compound	symmetry	case	experimental value	functional	result
Ba₃Ga₃Ge₂NbO₁₄	P321, trigonal	-	-	PBEsol	magnetic moment 0.00 μB per atom
Sr4BiSe2I	I4/mmm	(100) surface	-	r2SCAN	surface energy 0.31 J/m²
(10-10) Sr₉Sn₃O₂ surface	P-3m1, trigonal	-	-	r2SCAN	surface energy 0.63 J/m²
PrTiO3	Pnma	-	-	r2SCAN	shear modulus 68 GPa; Young's modulus 182 GPa
MgTa2O6	P321	compare: structure	MgTa2O6 (P42/mnm): volume = 11.38 Å³/atom (diffraction)	RPBE	volume in RPBE 12.17 Å³ per atom; formation energy in RPBE -2.677 eV per atom
YZrBe₂Si₂	P-3m1, trigonal	-	-	r2SCAN	formation energy -0.74 eV per atom
CaYAlSiO₆	Pc, monoclinic	-	-	r2SCAN	formation energy -3.38 eV per atom
Ta3NbRe4	I4/mmm	-	-	r2SCAN	formation energy -0.47 eV per atom